Calculated properties

formula & space group & case & measured & method & remark & result \\
\hline
trigonal CaCsSbCl6 & P312, No. 149 & +0.5% isotropic strain within the (0001) plane & - & PBEsol & - & median photon energy hν for optical transitions 7.121 eV; strain energy 0.076 meV/atom; direction-averaged in-plane stress σip (positive for tension) 0.126 GPa \\
SnTe & Pm-3m & at 8 GPa & - & r2SCAN & - & mean density of states in a window of roughly ±0.2 eV centred on EF 0.570 states/eV per atom; average Fermi velocity 9.854 10⁵ m/s \\
hexagonal Hg2NI & P63/mmc, No. 194 & at the lattice parameters of Hg2NBr & - & HSE06 & - & calculated lowest direct bandgap 2.066 eV; directional harmonic mean hole mass ⟨1/mh*⟩⁻¹ 0.558 m0 \\
beta-InSe & P63/mmc & - & band gap = 1.34 eV (12 K, photoluminescence) & optPBE-vdW & - & calculated lowest direct bandgap 0.223 eV \\
rhombohedral MoCu2Br6 & R-3, No. 148 & at the lattice parameters of Cu2MoCl6 & - & rev-vdW-DF2 & - & mean density of states in a window of roughly ±0.2 eV centred on EF 0.415 states/eV per atom; degree of spin polarisation around EF 99.69 %; max. atomic spin moment ms 1.679 μ_B \\
orthorhombic IrPd3Co4 & Immm, No. 71 & - & - & PBEsol+DMFT & - & calculated band gap 0.00 eV \\
tetragonal Ni3IrCa2P4 & P-4m2, No. 115 & pressurized to 8 GPa & - & SG4 & - & mean density of states in a window of roughly ±0.2 eV centred on EF 0.525 states/eV per atom \\
cubic Mo2Ta & Fd-3m, No. 227 & at the lattice parameters of TaCr2 & - & WC & - & mean density of states in a window of roughly ±0.2 eV centred on EF 1.172 states/eV per atom \\
trigonal Nb2V2CN & P3m1, No. 156 & - & - & HSE06 & doubtful: it includes the strain energy of another functional's geometry & formation energy -0.77 eV per atom \\
monoclinic SnH2F2 & C2/c, No. 15 & pressurized to 1 GPa & - & DD-RSH-CAM & - & calculated band gap 7.90 eV \\
triclinic zinc tungstate & P1, No. 1 & - & - & r2SCAN & - & calculated band gap 1.73 eV \\
monoclinic Al3Co2Fe7 & C2/m, No. 12 & - & - & v2-sregTM & - & mean density of states in a window of roughly ±0.4 eV centred on EF 0.735 states/eV per atom; degree of spin polarisation around EF -27.26 %; max. atomic spin moment ms 2.462 μ_B \\
rhombohedral Cu2Pt3 & R-3m, No. 166 & - & - & HSE12 & - & mean density of states in a window of roughly ±0.2 eV centred on EF 0.395 states/eV per atom \\
In5Br4I & C2/m & - & - & r2SCAN & - & minimum first-shell distance around I 3.457 Å; largest I–ligand distance in the first coordination shell 3.493 Å \\
tetragonal MnSrAs & P4/nmm, No. 129 & pressurized to 4.5 GPa & - & BLYP & - & net magnetic moment μ 0.67 μ_B/atom \\
trigonal PbCoRuO6 & P312, No. 149 & - & - & PET-OMat-S (machine-learned potential) & without LO-TO splitting & highest optical phonon frequency at Γ 627 cm^-1 \\
monoclinic PbGeAl2F10 & C2, No. 5 & - & - & PBEsol & - & ρ_calc 4.558 g/cm3; average distance from each atom to its closest neighbor 1.872 Å; a-axis length 8.229 Å; length of lattice vector b 6.712 Å; unit-cell edge length c 7.312 Å; β (conventional cell) 109.1 degrees \\
orthorhombic Al3Rh5 & Cmmm, No. 65 & - & - & HSE12 & - & volume per atom 13.3 Å^3/atom \\
tetragonal Sc2KRbSb2O & I4mm, No. 107 & - & - & BEEF-vdW & - & formation energy -1.35 eV per atom \\
rhombohedral cadmium hafnate & R-3, No. 148 & - & - & GW (G0W0@r2SCAN) & - & calculated lowest direct bandgap 4.715 eV \\
tetragonal Al8Cu4Zr & I4/mmm, No. 139 & - & - & HSE06 & - & mean density of states in a window of roughly ±0.4 eV centred on EF 0.275 states/eV per atom \\
triclinic BiSn2SbTe5 & P1, No. 1 & P1 ordered phase, 67% dissimilar pairs & - & HSE06 & doubtful: it includes the strain energy of another functional's geometry & relative energy vs. Cm ordering 3.327 meV/atom \\
orthorhombic AgCaSrN & Cmcm, No. 63 & - & - & r2SCAN & - & volume per atom 22.3 Å^3/atom \\
Hf2TlC & P63/mmc & +3% uniaxial strain along [0001], other dimensions held & - & PET-OMAD-S (machine-learned potential) & - & strain energy 10.39 meV/atom; uniaxial normal stress (compression negative) 6.150 GPa \\
monoclinic SnCs2F2Br4 & C2/m, No. 12 & - & - & vdW-DF-cx & - & electron effective mass m* 0.61 m0 \\
rhombohedral Ti5Sc3N8 & R-3m, No. 166 & +1% [1-100] uniaxial strain & - & PBEsol & - & mean density of states in a window of roughly ±0.4 eV centred on EF 0.349 states/eV per atom; strain energy 1.301 meV/atom; uniaxial normal stress (compression negative) 4.372 GPa \\
Pb4CdS4Te & I4/m & +0.5% uniaxial strain along [100] & - & MACE-MPA-0 (machine-learned potential) & - & strain energy -0.199 meV/atom; uniaxial normal stress (compression negative) 0.053 GPa \\
trigonal Pb2H3I & P-3m1, No. 164 & - & - & HSE06 & - & calculated band gap 0.00 eV \\
trigonal Pt2Ti2VS10 & P-3m1, No. 164 & - & - & rev-vdW-DF2 & - & volume per atom 18.7 Å^3/atom \\
Yb2PdAuSb2 & P-4m2 & - & - & HSEsol & - & volume per atom 24.2 Å^3/atom \\
tetragonal InRu2Y3 & P4/mmm, No. 123 & - & - & PBEsol & - & a-axis length 3.422 Å; unit-cell edge length c 10.87 Å; ρ_calc 7.612 g/cm3; average distance from each atom to its closest neighbor 2.955 Å \\
cubic tribarium tungstate & Fm-3m, No. 225 & - & - & r2SCAN & - & a-axis length 8.860 Å; ρ_calc 6.608 g/cm3; average distance from each atom to its closest neighbor 2.228 Å \\